DFT results

- monoclinic AlScLa2O6 in C2/m, +3% (100) biaxial strain, out-of-plane dimension fixed: HSE06 calculated band gap 5.22 eV
- monoclinic LuLaK2Te4 in C2/m: MACE-MPA-0+D3(BJ) (machine-learned potential) formation energy -1.41 eV/atom
- SnGe in P63/mmc: SevenNet-0 (machine-learned potential) energy relative to the P3m1 structure 81.04 meV/atom
- Hf4Co7Ge6 in Im-3m: LDA density of states within about 0.4 eV of the Fermi level 0.437 states/eV per atom
- rhombohedral Ni2Co3Si10 in R-3m: PBEsol density of states within about 0.4 eV of the Fermi level 0.234 states/eV per atom
- ScAgF4 in R-3m: optB88-vdW electron effective mass 0.65 m_e
- In3Ga2Al3N8 in P3m1, -1.2% uniaxial strain along [11-20]: PBE volume 12.8 Å³/atom
- tetragonal lanthanum niobate in P-4m2: r2SCAN volume 12.6 Å³/atom [measured: LaNbO4 (C2/c): volume = 13.95 Å³/atom (diffraction)]
- trigonal TaCr3CN3 in P3m1: PET-MAD-S 1.6 (machine-learned potential) (remark: without LO-TO splitting) highest zone-center phonon 721 cm-1
- rhombohedral antimony trisulfide in R-3m, under biaxial strain of +0.5% in the (0001) plane: PBE+D3(BJ) volume 23.7 Å³/atom [measured: unstrained Sb2S3 (Pnma): volume = 24.37 Å³/atom (diffraction)]
- tetragonal PbZnO2 in P4mm, -3% uniaxial strain parallel to [100]: HSE06@PBE calculated band gap 2.63 eV
- rhombohedral Al2GaScO6 in R3: MACE-MPA-0 (machine-learned potential) (remark: without LO-TO splitting) highest zone-center phonon 684 cm-1
- 1T-HfS2 in P-3m1, -2.4% biaxial strain in the (0001) plane: GW (G0W0@PBE) calculated band gap 1.60 eV [measured: unstrained HfS2 (P-3m1): band gap = 2.0 eV (indirect)]
- hexagonal manganese antimonide, FM ordering: PBE formation energy -0.02 eV/atom [measured: MnSb (P63/mmc): formation enthalpy = -50 kJ/mol (298 K, thermochemical tables)]
- tetragonal IrCoSi4 in P4/mmm: LAK calculated band gap 0.00 eV
- hexagonal TaYSe2Te2 in P-6m2: PBE+D3(BJ) density of states within about 0.4 eV of the Fermi level 0.839 states/eV per atom
- In2Ca2AsSb in P4mm: HSE06 (remark: doubtful: the step to a band edge, which was taken from another method's bands, may not hold here) calculated smallest direct gap 0.263 eV
- tetragonal strontium titanate in P4mm, under biaxial strain of +0.8% in the (001) plane: PBEsol energy relative to the unstrained cell 1.725 meV/atom, mean in-plane stress, positive in tension 2.840 GPa
- tetragonal NiCoSi4 in P4/mmm, +0.75% uniaxial strain parallel to [001]: AM05 volume 12.6 Å³/atom
- orthorhombic MoW4V3Zr2 in Cmm2, +3% axial strain along [010] at fixed cross-section: LAK density of states within about 0.2 eV of the Fermi level 0.907 states/eV per atom
- Nb2TiN3 in P2/m: PW91 formation energy -1.48 eV/atom
- orthorhombic Co2TaTi in Pmm2: SevenNet-0 (machine-learned potential) volume 13.9 Å³/atom
- rhombohedral ZnCdTe2 in R3m, at 1 GPa: PET-OMat-S (machine-learned potential) (remark: without LO-TO splitting) highest zone-center phonon 171 cm-1
- rhombohedral Al2GaInP4 in R3m, +1.5% uniaxial strain parallel to [0001]: GFN1-xTB (tight binding) energy relative to the unstrained cell 1.812 meV/atom, uniaxial stress, positive in tension 1.698 GPa
- monoclinic sodium hydroxide, under biaxial strain of -1% in the (001) plane: PBEsol electron effective mass 0.47 m_e
- GaScN2 in P-6m2: PET-OMat-S (machine-learned potential) formation energy -0.99 eV/atom
- zinc-blende beryllium selenide: HSE06 calculated smallest direct gap 5.349 eV [measured: smallest direct gap = 5.5 eV (zincblende, direct gap at zone centre)]
- orthorhombic SnSi3CGe3 in Amm2, +1% uniaxial strain parallel to [010]: PBE density of states within about 0.2 eV of the Fermi level 0.253 states/eV per atom, energy relative to the unstrained cell 0.585 meV/atom, uniaxial stress, positive in tension 0.817 GPa
- trigonal AlBP2 in P3m1, under biaxial strain of +1% in the (0001) plane: SCAN hole mass (harmonic mean over directions) 0.430 m_e
- YGaAlN3 in P21, +1.6% uniaxial strain along [010]: PBE hole mass (harmonic mean over directions) 1.326 m_e, energy relative to the unstrained cell 1.803 meV/atom, uniaxial stress, positive in tension 2.864 GPa
- Ta2NbC3 in P-3m1: PBEsol (remark: without LO-TO splitting) highest zone-center phonon 672 cm-1
- rhombohedral BAlAsSb in R3m: SevenNet-l3i5 (machine-learned potential) (remark: without LO-TO splitting) highest zone-center phonon 574 cm-1